{"compound": "TiFeCoSn", "space_group": "F-43m", "method": "DFT-r2SCAN", "remark": "doubtful", "volume [Å³/atom]": 14.0}
{"compound": "intermetallic SrYAu2Al2", "space_group": "Pmn21", "method": "MACE-MPA-0 (machine-learned potential)", "volume [Å³/atom]": 22.5}
{"compound": "PbCdOCl2", "space_group": "P21/c", "method": "SevenNet-0 (machine-learned potential)", "volume [Å³/atom]": 24.3}
{"compound": "Sc2Mo2BC2", "space_group": "P1", "method": "PET-OMAD-S (machine-learned potential)", "volume [Å³/atom]": 13.0}
{"compound": "tin bismuth telluride SnBiTe3", "space_group": "P-31m", "method": "vdW-DF-C09", "volume [Å³/atom]": 35.2}
{"compound": "intermetallic Au5Zn2Al2", "space_group": "C2/m", "method": "PET-OMat-S (machine-learned potential)", "volume [Å³/atom]": 17.3}
{"compound": "AgIn", "space_group": "P21/m", "method": "PET-OMAD-S (machine-learned potential)", "volume [Å³/atom]": 20.3}
{"compound": "Ca2AuO2Cl", "space_group": "R-3m", "method": "SevenNet-0 (machine-learned potential)", "volume [Å³/atom]": 19.6}
{"compound": "LuSeH", "space_group": "P-6m2", "method": "PBEsol+D3(BJ)", "volume [Å³/atom]": 14.4}
{"compound": "cesium lithium bromide Cs2Li3Br5", "space_group": "C2/m", "method": "DFT-HSE06", "volume [Å³/atom]": 31.9}
{"compound": "MgTeMoO6", "space_group": "P21212", "method": "rev-vdW-DF2", "volume [Å³/atom]": 13.2, "experiment": "volume = 13.12 Å³/atom (296 K, diffraction)"}
{"compound": "scandium selenide ScSe", "space_group": "P-6m2", "method": "DFT-PBEsol", "volume [Å³/atom]": 19.9, "experiment": "ScSe (Fm-3m): volume = 20.09 Å³/atom (diffraction)"}
{"compound": "Ca2CoCu2O5", "space_group": "Cmmm", "method": "MACE-MPA-0 (machine-learned potential)", "volume [Å³/atom]": 12.3}
{"compound": "intermetallic Ca2RuGa", "space_group": "R3m", "method": "PET-OMAD-S (machine-learned potential)", "volume [Å³/atom]": 28.1}
{"compound": "cesium palladium chloride CsPdCl3", "space_group": "Ibam", "method": "DFT-HSE06", "volume [Å³/atom]": 33.7}
{"compound": "AgInTeSe", "space_group": "I212121", "method": "PET-MAD-S 1.6+D3(BJ) (machine-learned potential)", "volume [Å³/atom]": 30.3}
{"compound": "Pb2SeO4F2", "space_group": "C2/c", "method": "SevenNet-0 (machine-learned potential)", "volume [Å³/atom]": 15.9}
{"compound": "Rb2VF2Br4", "space_group": "I4/mmm", "method": "DFT-r2SCAN", "volume [Å³/atom]": 29.6}
{"compound": "NaLa2TlSe2S2", "space_group": "P2/m", "method": "PET-OMat-S (machine-learned potential)", "volume [Å³/atom]": 29.9}
{"compound": "C40 TaGe2", "method": "SCAN", "volume [Å³/atom]": 15.7, "experiment": "volume = 15.79 Å³/atom (diffraction)"}
{"compound": "intermetallic La3Rh2In3", "space_group": "P-62m", "method": "HSEsol", "volume [Å³/atom]": 24.8}
{"compound": "lanthanum silver oxide La2Ag2O5", "space_group": "C2/m", "method": "AM05", "volume [Å³/atom]": 15.1}
{"compound": "Sc2BiSbTe6", "space_group": "Cm", "method": "PET-OMAD-S+D3(BJ) (machine-learned potential)", "volume [Å³/atom]": 28.9}
{"compound": "Hg2Zn3Se4Te", "space_group": "R3m", "method": "DFT-r2SCAN", "volume [Å³/atom]": 26.5}
{"compound": "Cu3O2F2", "space_group": "P21/c", "method": "DFT-PBEsol", "remark": "doubtful", "volume [Å³/atom]": 11.3}
{"compound": "intermetallic Mn2PtNi9", "space_group": "Cmmm", "method": "SevenNet-l3i5 (machine-learned potential)", "volume [Å³/atom]": 11.4}
{"compound": "iridium copper boride IrCuB", "space_group": "Fdd2", "method": "DFT-r2SCAN", "volume [Å³/atom]": 11.7, "experiment": "volume = 11.74 Å³/atom (diffraction)"}
{"compound": "Cu2HgSiSe2Te2", "space_group": "Fmm2", "method": "DFT-PBEsol", "volume [Å³/atom]": 24.6}
{"compound": "intermetallic AgRh3NiPt4", "space_group": "Fmm2", "method": "DFT-r2SCAN", "volume [Å³/atom]": 14.6}
{"compound": "intermetallic TaTi4Pt3", "space_group": "Cmmm", "method": "DFT-PBEsol", "volume [Å³/atom]": 15.6}
{"compound": "Zr2SnS2Se4", "space_group": "Cm", "method": "MACE-MPA-0+D3(BJ) (machine-learned potential)", "volume [Å³/atom]": 23.8}
{"compound": "Sr4Pb4Si3Ge", "space_group": "Pm", "method": "MACE-MPA-0 (machine-learned potential)", "volume [Å³/atom]": 29.0}